Simulation summary

LaFe4Sb12 (Im-3, No. 204) by r²SCAN → G_iso 62.8 GPa, isotropic Young's modulus 146 GPa, aggregate Poisson's ratio 0.164, elastic stiffness constant C11 182 GPa, elastic stiffness constant C12 17.5 GPa, elastic stiffness constant C13 17.5 GPa [experimental value: shear modulus = 57 GPa (skutterudite, 298 K, 99% dense), Young's modulus = 141 GPa (skutterudite, 298 K, 99% dense), Poisson's ratio = 0.23 (skutterudite, 298 K, 99% dense)]
C14 TiCr2 (P63/mmc, No. 194) by r²SCAN → G_iso 74.1 GPa, isotropic Young's modulus 199 GPa, aggregate Poisson's ratio 0.343, elastic stiffness constant C11 333 GPa, elastic stiffness constant C12 149 GPa, elastic stiffness constant C13 158 GPa
NaLiHSiB3O8 (P21/c, No. 14) by B3LYP → G_iso 37.4 GPa, isotropic Young's modulus 91.5 GPa, aggregate Poisson's ratio 0.224, elastic stiffness constant C11 126 GPa, elastic stiffness constant C12 24.2 GPa, elastic stiffness constant C13 10.6 GPa
Li2GeO3 (lithium metagermanate) (Cmc21, No. 36) by revPBE → G_iso 40.5 GPa, isotropic Young's modulus 99.5 GPa, aggregate Poisson's ratio 0.229, elastic stiffness constant C11 119 GPa, elastic stiffness constant C12 34.2 GPa, elastic stiffness constant C13 35.7 GPa
cubic Laves phase GdAl2 by AM05 → G_iso 66.4 GPa, isotropic Young's modulus 156 GPa, aggregate Poisson's ratio 0.178, elastic stiffness constant C11 175 GPa, elastic stiffness constant C12 34.0 GPa, elastic stiffness constant C13 34.0 GPa [experimental value: C11 = 169.3 GPa (4 K, measured elastic constants), C12 = 34.92 GPa (4 K, measured elastic constants)]
zinc-blende HgSe (F-43m) by optB88-vdW → G_iso 11.4 GPa, isotropic Young's modulus 31.4 GPa, aggregate Poisson's ratio 0.383, elastic stiffness constant C11 52.2 GPa, elastic stiffness constant C12 40.9 GPa, elastic stiffness constant C13 40.9 GPa [experimental value: shear modulus = 14.8 GPa (isotropic average of measured elastic constants), Poisson's ratio = 0.361 (isotropic average of measured elastic constants), C11 = 62.2 GPa (ultrasonic wave velocities), C12 = 44 GPa (300 K)]
rutile magnesium fluoride (P42/mnm, No. 136) by MS2 → G_iso 53.9 GPa, isotropic Young's modulus 138 GPa, aggregate Poisson's ratio 0.280, elastic stiffness constant C11 141 GPa, elastic stiffness constant C12 94.2 GPa, elastic stiffness constant C13 66.1 GPa [experimental value: shear modulus = 54.7 GPa, Young's modulus = 114.37 GPa (ceramic, Irtran 1, hot-pressed), Poisson's ratio = 0.28 (298 K), C11 = 137 GPa (tetragonal, single crystal, 298 K), C12 = 88 GPa (single crystal), C13 = 64.17 GPa (single crystal, 300 K)]
YB6 (yttrium hexaboride) (Pm-3m, No. 221) by revPBE+D3 → G_iso 80.9 GPa, isotropic Young's modulus 211 GPa, aggregate Poisson's ratio 0.304, elastic stiffness constant C11 481 GPa, elastic stiffness constant C12 28.4 GPa, elastic stiffness constant C13 28.4 GPa [experimental value: Young's modulus = 383 GPa]